Computed values

Q: What does r2SCAN give for Zr3Ru2Ag2 in I4/mmm, #139?
A: The volume is 18.2 Å³ per atom.

Task: estimate the r²SCAN+rVV10 result for Ca2ZnN2 in I4/mmm, #139.
Answer: volume 15.8 Å³ per atom
Measurements on Ca2ZnN2 (I4/mmm) find a volume of 16.26 Å³/atom (diffraction).

Task: estimate the r2SCAN result for Li12CuZn16Sb4S32 in P2 (no spin).
Answer: volume 20.3 Å³ per atom

Task: estimate the r2SCAN result for Ga4(OH)8Cl3F in P1, #1.
Answer: volume 11.5 Å³ per atom

Q: What does r2SCAN give for Ge2Si in Pmma?
A: The volume is 21.9 Å³ per atom.

Task: estimate the r²SCAN+rVV10 result for SnO2 in P21/c.
Answer: volume 11.9 Å³ per atom
Experimentally, SnO2 (P42/mnm) has a volume of 11.91 Å³/atom (diffraction).

Task: estimate the r2SCAN result for WFe42Ge13As2 in I4mm, #107.
Answer: volume 12.4 Å³ per atom

Q: What does r2SCAN give for Sn4Ir3O14 in Cmmm, #65?
A: The volume is 11.4 Å³ per atom.

Q: What does r2SCAN give for TiSi2P4 in R3m, #160?
A: The volume is 19.9 Å³ per atom.

Q: What does r²SCAN+rVV10 give for Cr22VReO72 in Cm, #8?
A: The volume is 13.8 Å³ per atom.

Task: estimate the r2SCAN result for HfNi10ZnGa8 in I4/m.
Answer: volume 12.3 Å³ per atom

Q: What does r²SCAN+rVV10 give for W2O3(PO4)2 in P42/m, #84?
A: The volume is 13.5 Å³ per atom.

Task: estimate the r²SCAN+rVV10 result for InSbSe3 in P321, #150.
Answer: volume 27.4 Å³ per atom

Q: What does r2SCAN give for Ca4As2Se in R-3m, #166?
A: The volume is 28.0 Å³ per atom.

Q: What does r2SCAN give for Li4Hf2O5 in P1, #1?
A: The volume is 11.0 Å³ per atom.

Q: What does r2SCAN give for Ba7MgIr8F48 in P-1?
A: The volume is 14.2 Å³ per atom.

Task: estimate the r2SCAN result for Nb3SeS4 in R3m, #160.
Answer: volume 19.6 Å³ per atom

Q: What does r²SCAN+rVV10 give for Bi12HfO20 in I23?
A: The volume is 16.0 Å³ per atom.

Task: estimate the r2SCAN result for SrYPt2 in Pmmn, #59.
Answer: volume 24.3 Å³ per atom

Q: What does HSE06 give for V2W10O33 in P-1, #2?
A: The volume is 13.6 Å³ per atom.

Task: estimate the r2SCAN result for Co3Ni2Pt in C2.
Answer: volume 11.6 Å³ per atom

Task: estimate the HSE06 result for Na3Cu3As2S6 in I-43m, #217.
Answer: volume 28.8 Å³ per atom

Task: estimate the r²SCAN+U result for sodium molybdate (Na2MoO4) in Fd-3m, #227.
Answer: volume 13.3 Å³ per atom
When Na2MoO4 (Fd-3m) is measured, the volume is 13.50 Å³/atom (298 K, diffraction).

Q: What does r2SCAN give for Fe3GaB4 in Pmmm, #47?
A: The volume is 8.6 Å³ per atom.

Q: What does r2SCAN give for GaTiV2N2 in P63/mmc, #194?
A: The volume is 11.1 Å³ per atom.

Task: estimate the r2SCAN result for Sc2Zr2C3 in C2/m, #12.
Answer: volume 15.0 Å³ per atom

Q: What does r²SCANh give for Ba2BiInO6 in Fm-3m?
A: The volume is 15.0 Å³ per atom.

Q: What does r2SCAN give for AcPtSn in P-62m, #189?
A: The volume is 25.8 Å³ per atom.

Task: estimate the r²SCAN+U+rVV10 result for MnSe2O7 in C2/c, #15.
Answer: volume 15.0 Å³ per atom

Task: estimate the r2SCAN result for Cu4SnS4 in Pnma.
Answer: volume 18.3 Å³ per atom
Experimentally, Cu4SnS4 (P21/c) has a volume of 18.66 Å³/atom (170 K, diffraction).

Q: What does r2SCAN give for Ca3PbSe4 in P2/c, #13?
A: The volume is 27.1 Å³ per atom.

Task: estimate the r2SCAN result for 3R β-indium(III) selenide.
Answer: volume 26.5 Å³ per atom
Measurements on In2Se3 (R-3m) find a volume of 27.85 Å³/atom (diffraction).